Calculated properties

PET-OMat-S (machine-learned potential) gives LaBi2ScO6 (space group R3) (remark: without LO-TO splitting) a maximum zone-center phonon frequency (no LO-TO splitting) of 555 cm^-1.

optB88-vdW predicts that intermetallic Li2PdGa (space group F-43m) (remark: without LO-TO splitting) has a maximum zone-center phonon frequency (no LO-TO splitting) of 422 cm^-1.

DFT (LDA) predicts that the manganese copper selenide Mn5CuSe6 (space group R-3) (remark: not the ground state) has a cell volume per atom of 16.8 Å³/atom.

WC gives Ag2In (space group P63/mmc) a N(E) within ~0.2 eV of EF of 0.231 states/eV per atom.

DFT (LDA) gives Cd2SnSe2Te (space group P3m1) (at a pressure of 3 GPa) a N(E) within ~0.2 eV of EF of 0.137 states/eV per atom.

Experiment gives ZnO (F-43m) a band gap of 3.27 eV (zinc blende). DFT-HSE06 predicts that ZnO (space group F-43m) has a calculated band gap of 2.37 eV.

DFT-PBE predicts that In4O4SeTe (space group C2/m) has a N(E) within ~0.2 eV of EF of 0.233 states/eV per atom.

DFT-PBE predicts that t-hafnium(IV) oxide (-0.5% uniaxial deformation along [001]) has a ⟨ε⊥⟩ of 0.049 %.

Measurements on unstrained HgSe (F-43m) find a band gap of 0.0 eV (zero-gap material). DFT-HSE06 gives wurtzite mercury(II) selenide (lattice fixed to that of CdSe) a calculated band gap of 0.00 eV.

SCAN gives the calcium mercury bismuth fluoride CaHgBiF (space group P4/nmm) (remark: doubtful: it includes the strain energy of another functional's geometry) a formation energy from the elements of -1.63 eV per atom.

PET-MAD-S 1.6 (machine-learned potential) gives Zr5CN4 (space group R-3m) (remark: without LO-TO splitting) a maximum zone-center phonon frequency (no LO-TO splitting) of 554 cm^-1.

In experiments on CaF2 (Fm-3m), the highest zone-centre phonon is 323 cm⁻¹ (fluorite, single crystal, 300 K, Raman spectroscopy). PET-OMAD-S (machine-learned potential) gives fluorite calcium difluoride (remark: without LO-TO splitting) a maximum zone-center phonon frequency (no LO-TO splitting) of 317 cm^-1.

DFT-PBE gives a 2D form of zirconium(IV) telluride a formation energy from the elements of -0.88 eV per atom.

r2SCAN+D3(BJ) gives the lithium magnesium chloride LiMgCl2 (space group P4/mmm) (at a pressure of 10 GPa) a N(E) within ~0.2 eV of EF of 0.423 states/eV per atom, an average vF of 4.190 10⁵ m/s, an elastic constant C11 of 159.5 GPa, an elastic constant C12 of 52.91 GPa, an elastic constant C13 of 9.01 GPa and an elastic constant C33 of 141.6 GPa.

DFT-r2SCAN gives the indium gallium aluminum antimonide In2Ga3AlSb6 (space group P3m1) a cell volume per atom of 31.1 Å³/atom.

MACE-MPA-0+D3(BJ) (machine-learned potential) predicts that the indium aluminum phosphide InAl5P6 (space group P3m1) has a Hill shear modulus of 39.16 GPa, a Hill-averaged Young's modulus of 102.7 GPa, an elastic constant C11 of 148.4 GPa, an elastic constant C12 of 72.35 GPa, an elastic constant C13 of 50.51 GPa and an elastic constant C33 of 170.9 GPa.

SCAN gives Si7C4Ge3 (space group R3m) (at 1 GPa) a N(E) within ~0.4 eV of EF of 0.236 states/eV per atom.

DFT-PBE gives SnSiGe (space group Cm) (-0.8% biaxial strain in the (100) plane) a length of lattice vector a of 13.91 Å, a cell length b of 4.172 Å, a c-axis length of 5.924 Å, a density of 4.672 g/cm3, an average nearest-neighbor distance of 2.489 Å and a distance from germanium to the closest atom in its first coordination shell of 2.422 Å.

DFT (LDA) gives TaLi2AsO6 (space group R-3) (lattice fixed to that of Li2TaNbO6) a calculated band gap of 1.89 eV.

PET-OMat-S (machine-learned potential) predicts that the aluminum indium antimonide Al5InSb6 (space group P31m) (biaxial ε∥ = +1%, (0001) plane) has an energy difference ΔE with respect to the unstrained lattice of 1.924 meV/atom and a mean in-plane stress (negative in compression) of 0.983 GPa.

PET-OMat-S (machine-learned potential) predicts that the magnesium cadmium mercury sulfide MgCdHg3S5 (space group Imm2) has a cell volume per atom of 26.0 Å³/atom.

PET-OMAD-S+D3(BJ) (machine-learned potential) gives the indium gallium selenide InGaSe2 (space group P-6m2) a formation energy from the elements of -0.45 eV per atom.

DFT-PBE predicts that the titanium tantalum silicide TiTaSi2 (space group Immm) (remark: doubtful: it includes the strain energy of another functional's geometry) has a formation energy from the elements of -0.39 eV per atom.

PBE+D3(BJ) predicts that Mo4S4Se3Te (space group P3m1) has a formation energy from the elements of -0.77 eV per atom.

DFT-r2SCAN predicts that the manganese aluminum fluoride MnAl2F9 (space group Cmcm) has a magnetic moment per atom of 0.33 μ_B/atom.

WC predicts that NaLi2Te3 (space group P-62m) (remark: doubtful: it includes the strain energy of another functional's geometry) has a formation energy from the elements of -0.69 eV per atom.

DFT-PBEsol gives intermetallic Ni3Cu3Sn2 (space group Amm2) a distance from Sn to its farthest first-shell neighbor of 2.708 Å.

Measurements on Cr3Se4 (C2/m) find an ordered moment of 4 μB (for Cr, 4.2 K, Cr I site). revTPSS predicts that the chromium selenide Cr3Se4 (space group C2/m) (ferromagnetic configuration) has a N(E) within ~0.4 eV of EF of 0.318 states/eV per atom, a spin polarisation near the Fermi level of 67.01 % and a largest atomic spin magnetic moment of 3.412 μB.

SevenNet-0+D3(BJ) (machine-learned potential) predicts that Zn2BeCdSe2Te2 (space group Cmm2) has a cell volume per atom of 25.0 Å³/atom.

DFT (LDA) gives Sn2K2AsSb (space group P3m1) (-1% uniaxial deformation along [1-100]) (remark: doubtful: the gap is so narrow that the bands may be inverted) a harmonic mean of the directional hole effective masses of 0.308 mₑ.

DFT-r2SCAN gives the indium aluminum antimonide InAl4Sb5 (space group R3m) a calculated band gap of 1.19 eV.

WC gives chromium(III) nitride (space group P-6m2) (lattice fixed to that of WN) a magnetic moment per atom of 0.39 μ_B/atom.